According to DFT-LDA, intermetallic RuAg (No. 51) has a volume of 14.8 Å³/atom.

According to r²SCAN+D3(BJ), Sn2O3 (tin oxide) (No. 12) (+2% biaxial (001) strain at constant perpendicular cell length) has a calculated E_g^dir of 2.411 eV.

According to DFT (PBEsol), Cr2Ta2C3 (chromium tantalum carbide) (No. 12) (+3% (010) biaxial strain) has a density of states within about 0.2 eV of the Fermi energy of 0.482 states/eV per atom, a strain energy per atom of 32.68 meV/atom and an average in-plane normal stress (+ tensile, − compressive) of 15.57 GPa.

At the PBEsol+SOC level, VFeF6 (R-3) (-2% biaxial strain in the (0001) plane) shows a net spin moment of 0.37 Bohr magnetons per atom.

At the HISS level, intermetallic LaTaNbIr2 (No. 22) shows a volume of 21.0 Å³/atom.

At the HSE06 hybrid DFT level, intermetallic La2ZnSn (No. 25) shows a calculated bandgap of 0.00 eV.

According to r2SCAN meta-GGA, Sc4Al3Ga (Cm) has a theoretical density of 3.432 g/cc, a mean nearest-neighbour (NN) spacing of 2.770 Å, a cell parameter a of 6.880 Å, a unit cell dimension b of 8.526 Å, a c-axis lattice parameter of 5.706 Å and an interaxial angle β in the conventional cell of 107.1 deg.

According to PET-OMat-S (machine-learned potential), intermetallic Sc4ZrRh (No. 123) has a volume of 22.0 Å³/atom.

According to HSE06 hybrid DFT, LiVF6 (C2/m) (-2.4% uniaxial strain along [001]) has a calculated bandgap of 4.94 eV.

According to HSE06 hybrid DFT, ordered Cd0.75Hg0.25Se (No. 215) (remark: doubtful: it includes the strain energy of another functional's geometry) has an enthalpy of mixing ΔH_mix from the F-43m end members CdSe and HgSe of 3.350 meV/atom.

According to r2SCAN meta-GGA, intermetallic NiCuAg3 (No. 8) (at 4 GPa) has a calculated bandgap of 0.00 eV.

According to PBEsol+D3, ordered Mg0.4Cd0.6Se (No. 119) (-0.5% (001) biaxial strain) has a volume of 26.8 Å³/atom.

According to DFT-LDA, ScAl2Si2 (scandium aluminum silicide) (No. 164) has a calculated bandgap of 0.00 eV.

According to LAK, CaSc2AlO (calcium scandium aluminum oxide) (No. 123) has a volume of 18.8 Å³/atom.

According to PBEsol+SOC, V2WSi6 (vanadium tungsten silicide) (No. 21) has a density of states within about 0.2 eV of the Fermi energy of 0.459 states/eV per atom.

At the r2SCAN meta-GGA level, MgCdSeS (P1) shows a volume of 25.0 Å³/atom.

According to HSE06 hybrid DFT, SrCd2O3 (strontium cadmium oxide) (No. 65) has a volume of 16.3 Å³/atom.

At the r2SCAN meta-GGA level, ScPO3 (R3m) shows a volume of 14.2 Å³/atom.

According to revTPSS, Ba3AlO (barium aluminum oxide) (No. 221) (at the lattice parameters of Ba3InO) has a calculated bandgap of 0.00 eV.

According to DFT (PBEsol), intermetallic VZn3Ga3 (No. 166) has a volume of 15.3 Å³/atom.

According to PET-MAD-S 1.6 (machine-learned potential), TaSnSi2CGe3 (No. 8) has a frequency of the lowest Γ-point optical mode (negative values denote imaginary frequencies) of 63.46 cm⁻¹.

At the DFT (PBEsol) level, BaHOI (No. 186) (at 1.5 GPa) shows a frequency of the lowest Γ-point optical mode (negative values denote imaginary frequencies) of 16.58 cm⁻¹, a one-third of the trace of the high-frequency dielectric tensor of 3.654, a polarization-averaged long-wavelength refractive index of 1.911 and a refractive index difference n_e − n_o of 0.022.

According to r2SCAN meta-GGA, L12 Pt3Ag (under uniaxial strain of +0.8% in the [001] direction) has a volume of 15.6 Å³/atom. Experiment gives unstrained Pt3Ag (Pm-3m) a volume of 14.83 Å³/atom (diffraction).

According to DFT (PBEsol), GaVO4 (gallium vanadium oxide) (No. 63) has a volume of 11.5 Å³/atom.

At the r²SCAN+SOC level, PbZnSe2 (Cm) shows a volume of 29.0 Å³/atom.

According to PET-MAD-S 1.6 (machine-learned potential), intermetallic Sc2ZnAl3 (No. 166) has a volume of 17.3 Å³/atom.

According to SevenNet-0 (machine-learned potential), YCd2SbO6 (No. 146) has a frequency of the lowest Γ-point optical mode (negative values denote imaginary frequencies) of 84.42 cm⁻¹.

According to MACE-MPA-0 (machine-learned potential), ordered Zn0.75Cd0.25O (No. 47) has a formation energy of -1.32 eV atom⁻¹.

According to r²SCAN+SOC, intermetallic CaTiPt2Ga (No. 119) has a density of states within about 0.2 eV of the Fermi energy of 0.805 states/eV per atom.

According to HSE06+D3(BJ), Nb2CP2 (No. 12) has a bulk modulus B of 222 GPa.

At the r2SCAN meta-GGA level, ordered GaP0.5Sb0.5 (No. 160) (+1.2% (0001) biaxial strain) shows a perpendicular strain ε_⊥ along the (0001) normal of -0.518 %.

According to BEEF-vdW, FeAs2 (Pnnm) has a calculated bandgap of 0.29 eV. In the lab, FeAs2 (Pnnm) shows a band gap of 0.2 eV (marcasite).